Calculated properties

crystal	space group	method	V/N [A^3/atom]	expt.
BaZn5	Cmcm	DFT (r2SCAN)	19.6	-
LuCo2Cr3S8	R-3m	DFT (r2SCAN)	18.4	-
VTiB	P-62m	DFT (r2SCAN)	11.6	-
NaMnB2O5	C2/c	DFT (r2SCAN)	10.4	-
MnWO4	Cmcm	r2SCAN+U	14.3	MnWO4 (P2/c): volume 11.58 Å³/atom (diffraction)
Cr2MnSbO8	Imm2	r2SCAN+U	10.1	-
VI2	Fd-3m	r2SCAN+rVV10	31.9	-
ReKI6	P-1	r2SCAN+rVV10	37.6	-
Au5MnY3	R-3	DFT (r2SCAN)	21.1	volume 20.97 Å³/atom (293 K, diffraction)
RuKO3	R-3c	DFT (r2SCAN)	14.6	-
HgPd5P	P4/mmm	DFT (r2SCAN)	15.7	-
Co2IO6	P4_2nm	DFT (r2SCAN)	10.1	-
GaTeI	Pmn2_1	DFT (PBE)	39.9	-
Cr2HgSe4	Imma	DFT (r2SCAN)	22.7	-
CuBiO2	P4/nmm	hybrid DFT (HSE06)	12.9	-
GaNiV	F-43m	DFT (r2SCAN)	14.0	-
sphalerite ZnSe	-	r2SCANh	22.7	volume 22.76 Å³/atom (diffraction)
KMgAlF6	F-43m	DFT (r2SCAN)	12.4	-
crednerite (MnCuO2)	-	DFT (r2SCAN)	11.4	volume 11.38 Å³/atom (diffraction)
PaNiOs	Imma	DFT (r2SCAN)	16.3	-
PtNa2P	P6_3/mmc	DFT (r2SCAN)	18.7	-
SnSe2	R-3m	r2SCAN+rVV10	26.8	SnSe2 (P-3m1): volume 25.64 Å³/atom (diffraction)
Ag3RbS2	C2/m	DFT (PBE)	24.0	volume 23.08 Å³/atom (diffraction)
PdAgKBr6	R3	r2SCAN+rVV10	29.1	-